| Formula | Symmetry | System | Method | Remark | Result | observed |
|---|---|---|---|---|---|---|
| NiMnCr₄Se₈ | F4̄3m | - | MACE-MPA-0 (machine-learned potential) | without LO-TO splitting | highest zone-center phonon 252 cm⁻¹ | - |
| HgTe | F-43m | at 4 GPa | HSE06 | - | computed smallest direct gap 0.195 eV | HgTe (F-43m) at ambient pressure: band gap 0 eV (a semimetal, at an unstated temperature) |
| CuAuSn | F-43m | - | HSE06 | - | computed band gap 0.0 eV | - |
| Ag₂Al₂Se₂TeS | P1 | - | rev-vdW-DF2 | - | electron effective mass 0.15 electron masses | - |